Q: What does RS-DDH give for CuNbO$_{3}$ (C2/m, No. 12)?
A: The theoretical smallest direct gap is 2.291 eV.
Measurements on CuNbO3 (C2/m) find a smallest direct gap of 2.09 eV (powder, diffuse reflectance).

Task: estimate the HSE06+D3(BJ) result for C7H3ClN2O2 (P-1) (at 4.5 GPa).
Answer: theoretical smallest direct gap 3.429 eV

Task: estimate the M08-SO result for FO$_{4}$RbSe (P$\bar{1}$, No. 2).
Answer: theoretical smallest direct gap 9.060 eV

Q: What does PBEsol give for KLaHf2O6 (Amm2)?
A: The theoretical smallest direct gap is 3.707 eV.

Task: estimate the HSE06 result for SrMg3PbN4 (Cm) (-3% uniaxial strain along [001]).
Answer: theoretical smallest direct gap 1.345 eV

Task: estimate the LAK result for Ca$_{4}$O$_{5}$S$_{3}$Sn$_{2}$ (Pm, No. 6) ((001) biaxial strain, ε$_{∥}$ = +1%, ε$_{⊥}$ = 0).
Answer: theoretical smallest direct gap 1.462 eV

Task: estimate the HSE06 result for Hg$_{3}$Mg$_{2}$Te$_{5}$ (I$\bar{4}$m2, No. 119) ((001) plane strained biaxially by +0.8%).
Answer: theoretical smallest direct gap 1.045 eV, energy relative to the unstrained cell 0.565 meV/atom and mean in-plane stress, positive in tension 0.327 GPa

Task: estimate the r2SCAN+rVV10 result for α-PbO (P4/nmm) (+1% uniaxial strain along [110]).
Answer: theoretical smallest direct gap 2.633 eV
In experiments on unstrained PbO (P4/nmm), the smallest direct gap is 2.84 eV (300 K, optical absorption).

Q: What does r²SCAN give for AuO$_{7}$ScV$_{2}$ (C2, No. 5)?
A: The theoretical smallest direct gap is 2.172 eV.

Task: estimate the GW (G0W0 from r2SCAN) result for Bi$_{2}$S$_{2}$Se (R3m, No. 160).
Answer: theoretical smallest direct gap 0.887 eV

Q: What does GW (G0W0 from PBEsol) give for Br$_{7}$GaSe (Pc, No. 7) (uniaxially strained by +2% along [100], zero transverse strain)?
A: The theoretical smallest direct gap is 3.848 eV.

Task: estimate the r²SCAN result for CdSSeZn (R3m, No. 160).
Answer: theoretical smallest direct gap 1.266 eV
Measurements on Cd0.5Zn0.5S0.5Se0.5 (wurtzite, P63mc) find a band gap of 2.45 eV (film, 300 K, optical transmission).

Q: What does GW (G0W0 from PBEsol) give for C$_{8}$H$_{10}$N$_{2}$ (P2$_{1}$/c, No. 14) (pressurized to 6 GPa)?
A: The theoretical smallest direct gap is 8.308 eV.

Q: What does HSE06+D3 give for C$_{14}$H$_{12}$N$_{2}$Se$_{4}$ (P$\bar{1}$, No. 2) (pressurized to 2 GPa)?
A: The theoretical smallest direct gap is 1.265 eV and the hole mass (harmonic mean over directions) is 2.063 m_e.

Task: estimate the HSE06 result for PbAl2ZrO6 (Amm2).
Answer: theoretical smallest direct gap 4.707 eV and median energy of the optical transitions 9.435 eV

Q: What does HSE06 give for K$_{2}$Se$_{4}$SnZn (I$\bar{4}$2m, No. 121)?
A: The theoretical smallest direct gap is 2.842 eV and the hole mass (harmonic mean over directions) is 0.800 m_e.